First-principles data

We ran DFT (PBEsol) on orthorhombic YGaBAs3 in C2221 and found that its volume is 21 Å³ per atom.
We ran DFT (PBEsol) on tetragonal TaRhPt2 in P4/mmm and found that its volume is 15 Å³ per atom.
We ran HISS on TaMo7 in Cmmm and found that its volume is 16 Å³ per atom.
When La3YO8 in Cm is calculated with HSE06 hybrid DFT, the volume is 15 Å³ per atom.
We ran r2SCAN meta-GGA on tetragonal Pd4Se in P-421c (+2.4% [001] uniaxial strain) and found that its volume is 16 Å³ per atom.
We ran DFT (PBEsol) on Mg2Sn3O8 in C2/m and found that its volume is 13 Å³ per atom.
When tetragonal LiIn2SbTe2 in I-4m2 (+0.75% biaxial strain parallel to (110)) is calculated with PBEsol+D3(BJ), the volume is 32 Å³ per atom.
We ran r2SCAN meta-GGA on tetragonal silver gallium telluride (AgGaTe2) in I-42d and found that its volume is 31 Å³ per atom. Experiment gives it a volume of 29.51 Å³/atom (diffraction).
When orthorhombic Hg2Pb2Te3Se in Fmm2 is calculated with r2SCAN meta-GGA, the volume is 40 Å³ per atom.
We ran DFT-LDA on tetragonal TiRu2P2 in I4/mmm and found that its volume is 14 Å³ per atom.
When monoclinic Cs3TlIn2O6 in C2/m is calculated with DFT-LDA, the volume is 17 Å³ per atom.
We ran N12 on tetragonal Ta2Pd in I4/mmm and found that its volume is 17 Å³ per atom.
When Pd2AuSn2 in C2/m is calculated with MACE-MPA-0 (machine-learned potential), the volume is 20 Å³ per atom.
We ran DFT (PBEsol) on monoclinic In4Sb3P in Cm (+1% [001] uniaxial strain) and found that its volume is 32 Å³ per atom.
We ran HSE06 hybrid DFT on SrO2 in Pa-3 and found that its volume is 16 Å³ per atom. When SrO2 (I4/mmm) is measured, the volume is 13.76 Å³/atom (diffraction).
We ran DFT-LDA on orthorhombic calcium trisulfide (CaS3) in Aea2 (-0.75% biaxial strain parallel to (001)) and found that its volume is 20 Å³ per atom.